First-principles data

DFT-PBE run on LaS (space group Immm) finished: DOS within ~0.4 eV of EF = 0.478 states/eV per atom
WC run on W3MoGe4Si4 (space group I4mm) finished: DOS within ~0.4 eV of EF = 0.188 states/eV per atom
rev-vdW-DF2 run on 6R-TaS2 (space group R3m), sheet, thickness 1 layer finished: E_vac − EF = 6.11 eV; vs experiment: TaS2 (P63/mmc): work function = 5.6 eV
DFT-PBEsol run on InPd2As (space group Pmn21), (100) slab, film thickness 7.1 Å finished: calculated band gap Eg = 0.00 eV
DFT-PBE run on Mo2WS3Se3 (space group Cm), sheet, 2L finished: calculated band gap Eg = 1.12 eV
BLYP run on NiCoFe, (001) film, ~12 Å thick, indexed on the ordered crystal's axes, outermost Fe replaced by Ru finished: E_vac − EF = 4.70 eV
DFT (LDA) run on NbHfCN (space group R3m), neutral interstitial boron (B_{i}), supercell of 28 atoms finished: DOS within ~0.4 eV of EF = 0.313 states/eV per atom
DFT-r2SCAN run on ordered Mg0.25Zn0.75F2 (space group Immm) finished: ΔEf = -2.90 eV/atom